DFT results

rhombohedral MnIr₂Sn₄ in R-3m, rhombohedral | r²SCAN (remark: not the ground state; doubtful: it relaxed to a cell whose proportions differ from the given one's by over 8%) | isotropic aggregate V_S 1.361 km s⁻¹ | Debye characteristic temperature from elastic data 169.6 K
GaAlBi2 in Ama2 | MACE-MPA-0 (machine-learned potential) | isotropic aggregate V_S 1.669 km s⁻¹ | Debye characteristic temperature from elastic data 173.9 K
monoclinic CdBi₂O₄ in C2/m, monoclinic | GGA-PBEsol | isotropic aggregate V_S 1.582 km s⁻¹ | Debye characteristic temperature from elastic data 210.8 K
RuAl2 in Pnma | HSE | isotropic aggregate V_S 3.860 km s⁻¹ | Debye characteristic temperature from elastic data 534.5 K; vs experimental value: RuAl2 (orthorhombic TiSi2 type, Fddd): Debye temperature = 520 K (ceramic, from elastic constants, ultrasonic pulse echo)
hexagonal CoPd₃ in P6₃/mmc, hexagonal | GGA-PBEsol | isotropic aggregate V_S 2.211 km s⁻¹ | Debye characteristic temperature from elastic data 309.9 K
rhombohedral Co₄Ga₃Sn in R-3m, rhombohedral | GGA-PBEsol | isotropic aggregate V_S 2.698 km s⁻¹ | Debye characteristic temperature from elastic data 389.6 K
orthorhombic Ag₂CdSiTe₄ in Aem2, orthorhombic | PET-OMat-S (machine-learned potential) | isotropic aggregate V_S 1.463 km s⁻¹ | Debye characteristic temperature from elastic data 153.0 K
monoclinic AgCuGa₂Te₃Se in Pc, monoclinic | GGA-PBEsol | isotropic aggregate V_S 1.844 km s⁻¹ | Debye characteristic temperature from elastic data 205.3 K
Ta2NbC3 in Cmmm | PET-OMat-S (machine-learned potential) | isotropic aggregate V_S 3.804 km s⁻¹ | Debye characteristic temperature from elastic data 561.1 K
tetragonal FeNi₁₂Ag₃ in P4/mmm, tetragonal | GGA-PBEsol | isotropic aggregate V_S 2.949 km s⁻¹ | Debye characteristic temperature from elastic data 434.3 K
Na2LaYSe4 in P2/m | GGA-PBEsol | isotropic aggregate V_S 2.253 km s⁻¹ | Debye characteristic temperature from elastic data 250.2 K
trigonal TlRuCrO₆ in P-31c, trigonal | SevenNet-0 (machine-learned potential) | isotropic aggregate V_S 1.567 km s⁻¹ | Debye characteristic temperature from elastic data 229.2 K
Ta3NbMo2 in I4/mmm, I4/mmm order with 67% unlike pairs | PET-OMAD-S (machine-learned potential) | isotropic aggregate V_S 1.736 km s⁻¹ | Debye characteristic temperature from elastic data 228.9 K
zinc-blende CdSe in F-43m | rev-vdW-DF2 | isotropic aggregate V_S 1.587 km s⁻¹ | Debye characteristic temperature from elastic data 173.2 K; vs experimental value: CdSe (P63mc): transverse speed of sound = 1.54 km/s (300 K), Debye temperature = 181 K
orthorhombic Sc₄CSeS₂ in Cccm, orthorhombic | PET-OMAD-S (machine-learned potential) | isotropic aggregate V_S 4.026 km s⁻¹ | Debye characteristic temperature from elastic data 519.8 K
tetragonal LaCoSiP in P4/nmm, tetragonal, constrained to the LaIrSiP lattice | r²SCAN | isotropic aggregate V_S 2.898 km s⁻¹ | Debye characteristic temperature from elastic data 351.4 K
cubic MnRh₂S₄ in Fd-3m, cubic | GGA-PBEsol | isotropic aggregate V_S 2.727 km s⁻¹ | Debye characteristic temperature from elastic data 353.7 K | hole effective mass m_h* harmonically averaged over directions 1.409 mₑ
orthorhombic Sr₃PbH₂ in Cmcm, orthorhombic | HISS | isotropic aggregate V_S 2.060 km s⁻¹ | Debye characteristic temperature from elastic data 224.8 K
tetragonal Pt₅Co₂Sn in I4/mmm, tetragonal, constrained to the Ni₅Co₂Sn lattice | r²SCAN | isotropic aggregate V_S 3.090 km s⁻¹ | Debye characteristic temperature from elastic data 457.1 K
orthorhombic TaCoSi in Cmcm, orthorhombic | GGA-PBEsol | isotropic aggregate V_S 3.569 km s⁻¹ | Debye characteristic temperature from elastic data 502.1 K
orthorhombic Zn₂SnGeAs₄ in Aem2, orthorhombic | PET-OMat-S (machine-learned potential) | isotropic aggregate V_S 2.395 km s⁻¹ | Debye characteristic temperature from elastic data 271.0 K
tetragonal CoRh₄ in I4/m, tetragonal | r²SCAN | isotropic aggregate V_S 3.132 km s⁻¹ | Debye characteristic temperature from elastic data 439.3 K
monoclinic YAsO₄ in P2₁/c, monoclinic | GGA-PBEsol | isotropic aggregate V_S 4.077 km s⁻¹ | Debye characteristic temperature from elastic data 607.2 K
tetragonal W₂CoPt₂Ni in P4mm, tetragonal, constrained to the Fe₂CoPt₂Ni lattice | r²SCAN | isotropic aggregate V_S 2.982 km s⁻¹ | Debye characteristic temperature from elastic data 422.9 K
hexagonal Mn₄NiC₂As in P-6m2, hexagonal | GGA-PBEsol | isotropic aggregate V_S 3.308 km s⁻¹ | Debye characteristic temperature from elastic data 503.4 K
triclinic Mg₁₀N₄SeS₃ in P1, triclinic | GGA-PBEsol | isotropic aggregate V_S 3.869 km s⁻¹ | Debye characteristic temperature from elastic data 519.9 K
monoclinic Cs₂PbHfSe₄ in P2/m, monoclinic | GGA-PBEsol | isotropic aggregate V_S 1.837 km s⁻¹ | Debye characteristic temperature from elastic data 193.2 K
tetragonal CaCoAgSi₂ in I-4m2, tetragonal, constrained to the CaCoCuSi₂ lattice | HSE | isotropic aggregate V_S 3.643 km s⁻¹ | Debye characteristic temperature from elastic data 485.6 K
trigonal Nb₂Co₄Al₃ in P-3m1, trigonal | r²SCAN | isotropic aggregate V_S 3.523 km s⁻¹ | Debye characteristic temperature from elastic data 492.3 K
Fe3Co4Si in I4/mmm | r²SCAN | isotropic aggregate V_S 3.917 km s⁻¹ | Debye characteristic temperature from elastic data 578.4 K
monoclinic Ca₂LaBiO₆ in C2/m, monoclinic | GGA-PBEsol | isotropic aggregate V_S 2.879 km s⁻¹ | Debye characteristic temperature from elastic data 389.3 K
rhombohedral ordered NaBr₀.₅I₀.₅ in R-3m, rhombohedral | GGA-PBEsol | isotropic aggregate V_S 1.718 km s⁻¹ | Debye characteristic temperature from elastic data 184.8 K